First-principles data

According to WC, LaSc2In3 (P4/mmm, #123) has an E_f of -0.5 eV per atom.
At the PBEsol level, KAgCdSe2 (P2/c) shows an E_f of -0.6 eV per atom.
According to PBEsol, TaNbMo8 (Cmmm, #65) (remark: doubtful: it relaxed to a cell whose proportions differ from the given one's by over 8%) has an E_f of -0.1 eV per atom.
At the evGW@r2SCAN level, nickel(II) perrhenate (P-3m1, #164) (+3% biaxial strain in the (0001) plane, other dimensions held) shows a calculated bandgap of 6.6 eV.
At the PBEsol level, AgPtNiZn (I-4m2, #119) shows a bulk modulus of 181 GPa.
At the SevenNet-0 (machine-learned potential) level, CuAl2Se3I (Cm, #8) (remark: without LO-TO splitting) shows a top zone-centre optical mode of 361 cm⁻¹.
At the HSE06 level, Hf2AlC (R3m, #160) shows a DOS within ~0.2 eV of E_F of 0.203 states/eV per atom and a mean Fermi speed of 7.057 10⁵ m/s.
At the PBEsol level, MgCd2Se3 (Cmc21) (-2% biaxial strain in the (001) plane) shows a strain energy of 5.547 meV/atom and a mean in-plane stress σ_∥ (positive = tensile) of -1.633 GPa.
According to PBEsol, LaPd2Ga (R-3m, #166) has a lowest zone-centre optic mode frequency (negative when imaginary) of 89.21 cm⁻¹.
According to SevenNet-l3i5 (machine-learned potential), Zr3Sc3Ru2Pd4 (I4/mmm, #139) (-1.6% biaxial strain in the (110) plane) has a lowest zone-centre optic mode frequency (negative when imaginary) of -27.31 cm⁻¹.
At the SevenNet-0 (machine-learned potential) level, YPt6B2 (P6/mmm) shows a bulk modulus of 179 GPa.
According to r²SCAN, Rb2K2BeAsP (R3m, #160) (remark: without LO-TO splitting) has a top zone-centre optical mode of 837 cm⁻¹.
According to AM05, Y3InN (Pm-3m, #221) has a bulk modulus of 91 GPa.
At the HSE06 level, K2NaLiSe2 (P-4m2) shows a calculated bandgap of 3.3 eV.
According to WC, KSrHgP (F-43m, #216) has a mean atomic volume of 27 Å³ per atom.
At the r²SCAN level, PdPt2TeS4Se (P1, #1) shows a DOS within ~0.2 eV of E_F of 0.192 states/eV per atom.
According to PET-OMat-S+D3(BJ) (machine-learned potential), SrIn2P2 (R-3m) has a bulk modulus of 55 GPa.
In the lab, Cr3Ir (Pm-3n) shows a volume of 12.71 Å³/atom (diffraction). At the optB88-vdW level, A15 Cr3Ir shows a mean atomic volume of 12 Å³ per atom.
According to r²SCAN, Al7As2Sb5 (R3m, #160) (-2% uniaxial strain along [11-20]) (remark: without LO-TO splitting) has a top zone-centre optical mode of 369 cm⁻¹.
At the PBEsol level, BaCaN4 (C2, #5) (-3% biaxial strain in the (001) plane, other dimensions held) shows a lowest zone-centre optic mode frequency (negative when imaginary) of 135.2 cm⁻¹.
According to PBEsol, LiZrPtGa (F-43m, #216) has an E_f of -0.9 eV per atom.
According to r²SCAN, cesium hydrogen sulfide (P2_1/m, #11) (-0.5% biaxial strain in the (010) plane) has a mean atomic volume of 31 Å³ per atom.
At the HSE06 level, ZnCdO4 (P2_1/c, #14) shows a frequency of the highest optical mode at Γ in the computed cell of 962.1 cm⁻¹ and a mixing energy relative to ZnO2 and CdO2 in the Pa-3 structure of 29.27 meV/atom.
According to HSE06, MgCdTe2 (P-4m2) has a calculated E_g (direct) of 2.306 eV.